Simulation summary

When Fe3ScO6 (No. 146) is calculated with CHGNet 0.3.0 (machine-learned potential), the elastic constant C44 is 52.80 GPa, the Poisson's ratio (Hill average) is 0.336, the longitudinal speed of sound in a polycrystal is 6.656 km/s, the transverse speed of sound in a polycrystal is 3.309 km/s and the elastic Debye temperature is 497.2 K.

When MgHgSe2 (R3m) (-0.8% biaxial strain in the (0001) plane) is calculated with DFT (PBE), the lattice constant a is 4.317 Å, the lattice constant c is 21.20 Å, the density is 5.573 g/cm³, the mean distance to the nearest neighbour is 2.626 Å, the shortest distance from Se to its first shell of neighbours is 2.606 Å and the longest distance from Se to its first shell of neighbours is 2.702 Å.

When β-BiI (C2/m) is calculated with rev-vdW-DF2, the computed band gap is 0.68 eV. Experimentally, BiI (C2/m) has a band gap of 0.12 eV (at 316 K, by angle-resolved photoemission, on a single crystal).

When BiInSb2Te6 (R3m) is calculated with DFT-LDA, the density of states at the Fermi level is 0.028 states/eV per atom, the shear modulus (Hill average) is 15.58 GPa, the Young's modulus (Hill average) is 41.54 GPa, the elastic constant C11 is 73.97 GPa, the elastic constant C12 is 30.20 GPa and the elastic constant C13 is 30.51 GPa.

We ran WC on a 2D sheet of NiCoBr4 (under an in-plane biaxial strain of +2.25%) and found that its largest spin moment on one atom is 2.486 μB.

When CoMn3Ge4 (No. 146) (at 4 GPa) is calculated with DFT (PBEsol), the net moment is 0.75 μB per atom.

We ran r2SCAN+rVV10 on Fe4Ni (I4/mmm) and found that its net moment is 2.35 μB per atom. In the lab, Fe0.8Ni0.2 (alloy) shows a saturation moment per atom of 2.22 μB.

When Ba2AuInCl8 (P4mm) is calculated with DFT (PBE), the density of states within about 0.4 eV of the Fermi level is 0.118 states/eV per atom.

When ferroelectric orthorhombic ZrO2 (under uniaxial strain of +1.6% in the [001] direction, other dimensions fixed) is calculated with r2SCAN+rVV10, the hole mass (harmonic mean over directions) is 1.948 m_e, the energy relative to the unstrained cell is 3.155 meV/atom and the uniaxial stress, positive in tension is 6.063 GPa.

When ZnCdO2 (No. 123) is calculated with DFT-LDA (remark: doubtful), the density of states within about 0.2 eV of the Fermi level is 0.050 states/eV per atom.

We ran DFT (PBE) on NaInO2 (R-3m) and found that its static permittivity is 11.1.

When CoAg3O3 (No. 136) is calculated with PBE+U, the energy of formation is -0.56 eV per atom.